Calculated properties

crystal & symmetry & case & experimental value & functional & remark & result \\
\hline
TbAg2Ga & Fm-3m & - & - & PET-OMat-S (machine-learned potential) & - & lowest optical phonon at the zone centre (negative if imaginary) 90.85 cm⁻¹ \\
ordered Mg$_{0.25}$Zn$_{0.75}$Se & P3m1, no. 156 & - & - & SevenNet-0 (machine-learned potential) & - & lowest optical phonon at the zone centre (negative if imaginary) 40.40 cm⁻¹ \\
In$_{4}$PAs$_{2}$Sb & Pm, no. 6 & - & - & MACE-MPA-0 (machine-learned potential) & - & lowest optical phonon at the zone centre (negative if imaginary) 42.56 cm⁻¹ \\
YVO$_{3}$ & Pm-3m, no. 221 & - & - & DFT-PBE & not the ground state & lowest optical phonon at the zone centre (negative if imaginary) -113.8 cm⁻¹ \\
NaNdS$_{2}$ & R-3m, no. 166 & +1% (0001) biaxial strain & - & PET-OMat-S+D3(BJ) (machine-learned potential) & - & lowest optical phonon at the zone centre (negative if imaginary) 119.9 cm⁻¹ \\
MgBrI & P3m1, no. 156 & +0.8% strain applied along the [11-20] axis & - & PBE+D3(BJ) & - & lowest optical phonon at the zone centre (negative if imaginary) 77.84 cm⁻¹ \\
LiH & Fm-3m & -2% biaxial strain in the (001) plane & unstrained LiH (Fm-3m): electronic permittivity 3.6 (table mostly at 300 K), refractive index 1.9 (prism indices at 436-589 nm extrapolated to infinite wavelength) & DFT-PBEsol & - & lowest optical phonon at the zone centre (negative if imaginary) 562.0 cm⁻¹; mean electronic relative permittivity 4.774; long-wavelength refractive index (mean over directions) 2.185; birefringence (extraordinary less ordinary index) 0.054 \\
TiSiC$_{2}$ & R3m, no. 160 & - & - & PET-OMat-S (machine-learned potential) & - & lowest optical phonon at the zone centre (negative if imaginary) 151.3 cm⁻¹ \\
rhombohedral Bi & R-3m & - & - & DFT-PBE & - & lowest optical phonon at the zone centre (negative if imaginary) 73.06 cm⁻¹ \\
TaZrC & P3m1, no. 156 & - & - & MACE-MPA-0 (machine-learned potential) & - & lowest optical phonon at the zone centre (negative if imaginary) 106.9 cm⁻¹ \\
Mn$_{3}$FeCo$_{12}$ & P4/mmm, no. 123 & - & - & PET-OMat-S (machine-learned potential) & - & lowest optical phonon at the zone centre (negative if imaginary) 110.3 cm⁻¹ \\
cuprite (Cu$_{2}$O) & - & uniaxial ε_[111] = +3%, ε$_{⊥}$ = 0 & - & PET-MAD-S 1.6 (machine-learned potential) & - & lowest optical phonon at the zone centre (negative if imaginary) 65.47 cm⁻¹ \\
TaWMoN$_{3}$ & R3, no. 146 & -1.5% (0001) biaxial strain & - & DFT-r2SCAN & - & lowest optical phonon at the zone centre (negative if imaginary) 160.7 cm⁻¹ \\
TaRuCo$_{2}$ & P4/mmm, no. 123 & - & - & DFT-PBE & - & lowest optical phonon at the zone centre (negative if imaginary) 134.6 cm⁻¹ \\
InTe & P-6m2 & -0.75% biaxial strain in the (0001) plane & - & PBE+D3(BJ) & - & lowest optical phonon at the zone centre (negative if imaginary) 19.71 cm⁻¹ \\
LiNbO3-type LiTaO$_{3}$ & - & +0.75% (0001) biaxial strain & - & DFT-PBEsol & - & lowest optical phonon at the zone centre (negative if imaginary) 137.4 cm⁻¹ \\
ordered Si$_{0.5}$Ge$_{0.5}$ & P3m1, no. 156 & +2% (10-10) biaxial strain & - & DFT-PBEsol & - & lowest optical phonon at the zone centre (negative if imaginary) 63.72 cm⁻¹ \\
MgZnSSe & R3m, no. 160 & at the lattice parameters of CdZnSSe & - & DFT-PBE & doubtful & lowest optical phonon at the zone centre (negative if imaginary) 71.47 cm⁻¹ \\
In2LiGe & F-43m & - & - & DFT-PBE & - & lowest optical phonon at the zone centre (negative if imaginary) 69.46 cm⁻¹ \\
SrCaTi$_{2}$O$_{6}$ & I-42m, no. 121 & - & - & DFT-PBEsol & - & lowest optical phonon at the zone centre (negative if imaginary) -87.78 cm⁻¹; mean electronic relative permittivity 6.318; long-wavelength refractive index (mean over directions) 2.514; birefringence (extraordinary less ordinary index) 0.015 \\
Li$_{2}$CuBi & Fm-3m, no. 225 & - & - & DFT-PBE & - & lowest optical phonon at the zone centre (negative if imaginary) 65.17 cm⁻¹ \\
Au$_{2}$Ni$_{3}$Sb$_{2}$ & Cm, no. 8 & - & - & MACE-MPA-0 (machine-learned potential) & - & lowest optical phonon at the zone centre (negative if imaginary) 65.12 cm⁻¹ \\
ordered Zr$_{0.5}$Ti$_{0.5}$Si & Pmmn, no. 59 & - & - & PET-OMAD-S (machine-learned potential) & - & lowest optical phonon at the zone centre (negative if imaginary) -77.62 cm⁻¹ \\
tetragonal SiS$_{2}$ & I-42d, no. 122 & -1.5% (001) biaxial strain & - & PET-OMat-S (machine-learned potential) & - & lowest optical phonon at the zone centre (negative if imaginary) 110.1 cm⁻¹ \\